DFT results

We ran rev-vdW-DF2 on fluorite CaF2 (biaxial ε_∥ = -1.2%, (001) plane) and found that its theoretical band gap is 7.09 eV. In experiments on unstrained CaF2 (Fm-3m), the optical gap is 11.2 eV (VUV reflectance). We ran PBE on TaYO4 (space group P2_1) and found that its hole mass (harmonic mean over directions) is 1.797 m_e. When MnBr2 (space group C2/m) (sheared by +3% between the [010] and [001] axes) is calculated with LDA (VWN), the largest spin moment on one atom is 4.370 μB. In the lab, unstrained MnBr2 (trigonal, P-3m1) shows an ordered moment of 5 μB (for Mn, 1.35 K). We ran LDA on In6PAs4Sb (space group R3) (uniaxial strain ε = +1% along [1-100]) and found that its theoretical band gap is 0.00 eV. We ran LDA on Zr2HfN3 (space group C2/m) (ordered C2/m structure) and found that its density of states within about 0.4 eV of the Fermi level is 0.314 states/eV per atom. When NbV2TiO8 (space group C2/m) (biaxial ε_∥ = +1%, (010) plane) is calculated with PET-OMat-S (machine-learned potential), the energy relative to the unstrained cell is 1.897 meV/atom and the mean in-plane stress, positive in tension is 2.748 GPa. We ran PBE+D3(BJ) on HfSe2 (space group P6_3/mmc) and found that its bulk modulus is 39 GPa. When BiSnCuAu (space group P3m1) is calculated with SevenNet-l3i5 (machine-learned potential), the bulk modulus is 76 GPa.